First-principles data

According to r²SCAN+rVV10, Sc$_{3}$Ga$_{2}$N$_{5}$ (space group R-3m, #166) has a V/N of 11 Å³ per atom.
At the r²SCAN-L level, Ga$_{4}$SiGeTe$_{2}$ (space group I-4, #82) shows a V/N of 26 Å³ per atom.
According to PBEsol, Mg$_{3}$ZnO$_{4}$ (space group C2/m, #12) (+1.6% biaxial strain in the (010) plane) has a V/N of 10 Å³ per atom.
At the EAM (force field) level, Pt$_{7}$Ni (space group Fm-3m, #225) shows a V/N of 14 Å³ per atom.
According to PET-OMat-S+D3(BJ) (machine-learned potential), ZnCdSSe (space group Cm, #8) (at 1 GPa) has a V/N of 23 Å³ per atom.
At the PBEsol level, HfRh2Fe (space group P4/mmm) (remark: not the ground state) shows a V/N of 15 Å³ per atom.
At the HSE06 level, YSc2AlN4 (space group R-3m) shows a V/N of 11 Å³ per atom.
According to PET-OMAD-S (machine-learned potential), wolframite-type magnesium tungstate (space group P2/c, #13) (+1% biaxial strain in the (001) plane) has a V/N of 11 Å³ per atom. Measurements on unstrained MgWO4 (P2/c) find a volume of 10.98 Å³/atom (diffraction).
According to r2SCAN, TaVGe (space group P4/nmm) has a V/N of 15 Å³ per atom.
At the PET-MAD-S 1.6+D3(BJ) (machine-learned potential) level, RaGa$_{2}$Br$_{6}$ (space group R3, #146) shows a V/N of 35 Å³ per atom.
At the MACE-MPA-0 (machine-learned potential) level, Ti$_{4}$RhIn (space group P4/mmm, #123) shows a V/N of 17 Å³ per atom.
At the PET-OMAD-S (machine-learned potential) level, Ge$_{3}$Si (space group C2/m, #12) shows a V/N of 22 Å³ per atom.
At the PBEsol level, HfTiMoZn (space group P4mm, #99) shows a V/N of 17 Å³ per atom.
At the r²SCAN+D3(BJ)+SOC level, Ga$_{3}$Al$_{2}$P$_{5}$ (space group I-4m2, #119) shows a V/N of 20 Å³ per atom.
According to r²SCAN+D3(BJ), TiAs$_{2}$O$_{6}$F$_{2}$ (space group P-3, #147) has a V/N of 14 Å³ per atom.
According to HSE06, CsCuSe (space group Cmcm, #63) (-2.4% uniaxial strain along [100]) has a V/N of 37 Å³ per atom.
At the r²SCAN+SOC level, NbCu (space group P4/mmm, #123) shows a V/N of 15 Å³ per atom.
According to HSE06, orthorhombic OsB2 (space group Pmmn) has a V/N of 9 Å³ per atom. In experiments on it, the volume is 9.18 Å³/atom (diffraction).
According to SevenNet-0 (machine-learned potential), LiFe$_{2}$IO$_{6}$ (space group R3, #146) has a V/N of 12 Å³ per atom.
According to r2SCAN, GeSi$_{3}$O$_{8}$ (space group Cmmm, #65) has a V/N of 8 Å³ per atom.
At the HSE06 level, MoGa (space group Cmcm, #63) shows a V/N of 15 Å³ per atom.
At the PET-OMat-S (machine-learned potential) level, Ti3Zn2Al (space group P2/m) shows a V/N of 16 Å³ per atom.
According to PBEsol, Tl2BaSn2Te4 (space group C2/m) (+3% uniaxial strain along [010]) has a V/N of 35 Å³ per atom.
At the r2SCAN level, MoW2N6 (space group C222) (at 1.5 GPa) shows a V/N of 20 Å³ per atom.